Relaxed structures from a DFT study of 3C-SiC (F-43m) with V on 6.25% of the Si sites (3.0×10²¹ cm⁻³); periodic array of neutral dopants, at the undoped r2SCAN lattice

They can include metastable forms, forms that only their symmetry keeps from distorting, and reference structures, such as a clean host or a free molecule. Many lattices were held, and may come from another functional.

A doped cell (VSi15C16, net moment 1 μB), relaxed in r2SCAN on the undoped crystal's lattice:
{"group": "I-43m", "cell": {"a": 8.713}, "sites": [["C", "8c", 0.13, 0.13, 0.13], ["C", "24g", 0.1245, 0.1245, 0.6247], ["Si", "6b", 0, 0, 0.5], ["Si", "24g", 0.0005, 0.2509, 0.7491], ["V", "2a", 0, 0, 0]]}
